Calculated properties

1. VCr in Imma, (010) facet, 8.1 Å film: rMGGAC computed energy band gap 0.00 eV
2. TaW₂ in P6₃/mmc: LDA (VWN) computed energy band gap 0.00 eV
3. Au₃InSb₂ in I4/mmm, (110) facet, 5.6 Å film: HSE computed energy band gap 0.00 eV
4. SrY₃In₂ in Pmc2₁, (110) facet, 14.0 Å film: HSE computed energy band gap 0.00 eV
5. Y₆Bi₅Te in C2/m: DFT-LDA computed energy band gap 0.00 eV
6. B3N2P in I-4m2, (100) surface, 5.5 Å film: GGA-PBEsol computed energy band gap 0.00 eV
7. Ca3Pd2 in P4/mbm: HSE computed energy band gap 0.00 eV
8. Pd₈AuIn₂ in C2/m, (110) facet, 7.7 Å film: r2SCAN+SOC computed energy band gap 0.00 eV
9. Na₂H₄InO₄Cl in P4/nmm: PBE0 computed energy band gap 5.91 eV
10. Zr₄AsSeS₄ in Cm: r2SCAN+D3(BJ)-ATM computed energy band gap 0.00 eV
11. ScGeTaO₆ in P4₂nm: HSEsol computed energy band gap 3.99 eV
12. Pd₈Au in I4/mmm, (100) facet, 8.3 Å film: GGA-PBEsol computed energy band gap 0.00 eV
13. Fe2Pt2Pd5 in C2/m: r²SCAN computed energy band gap 0.00 eV
14. LaYAg2O2 in Imma: r2SCAN-L computed energy band gap 0.00 eV
15. In₆Al₃GaP₂As₈ in C2: HSE computed energy band gap 1.25 eV
16. Zr₅Ti₃Pd₂Au₂ in Imm2: HSE computed energy band gap 0.00 eV
17. Pd2Sn3 in P63/mmc, (0001) surface, 13.0 Å film: GGA-PBEsol computed energy band gap 0.00 eV
18. La₃Ti₂N₆ in I4/mmm, (101) facet, 7.7 Å film: GGA-PBEsol computed energy band gap 0.00 eV
19. WAg in Cmme, (110) facet, 10.3 Å film: WC computed energy band gap 0.00 eV
20. Pb₃SSeTe in C2/m, (100) facet, 6.5 Å film: HSE computed energy band gap 0.35 eV
21. ZrRhAs in P-62m, (10-10) facet, 22.9 Å film: HSE computed energy band gap 0.00 eV
22. Sc4ZrN5 in Immm, (010) surface, 8.9 Å film: HSE computed energy band gap 0.00 eV
23. Ga₄Se₄TeS in Pmm2: M06-2X computed energy band gap 5.19 eV
24. InSn2 in I4/mmm, (001) surface, 14.7 Å film: HSE computed energy band gap 0.00 eV
25. Li₂SrSe₂ in P-3m1, (11-20) facet, 8.6 Å film: HSE computed energy band gap 3.54 eV
26. Pd₂Sn₂Te₅Se₃ in P1: r²SCAN computed energy band gap 0.00 eV
27. Ru3As2 in P-3m1: r2SCAN+SOC computed energy band gap 0.00 eV
28. H₈N₂ClF in F-43m: DD-r2SCANH computed energy band gap 9.36 eV
29. LiAg3Ru2O6 in C2/m: r²SCAN computed energy band gap 0.00 eV [measured: band gap 0.1 eV (powder, optical conductivity)]
30. CaMg₂Al₂N₄ in Cm: GGA-PBEsol computed energy band gap 2.19 eV
31. Ag₂Al₂SSe₃ in C2, (100) facet, 5.4 Å film: evGW0@r2SCAN computed energy band gap 4.28 eV
32. TiNb₂C in P6₃/mmc, (10-10) facet, 10.6 Å film: HSE computed energy band gap 0.00 eV